Computed values

Compound; Space group; Functional; Volume per atom [A^3/atom]; expt.
O'3-NaMnO2; -; r²SCAN+U; 11; volume = 10.70 Å³/atom (diffraction)
rhombohedral RbCeSe2; R-3m; r²SCAN+rVV10; 33; volume = 32.86 Å³/atom (153 K, diffraction)
monoclinic Ba2Pd(PO4)2; C2/m; r2SCAN; 16; -
Ba2SiP2; P21/c; r²SCAN+rVV10; 29; -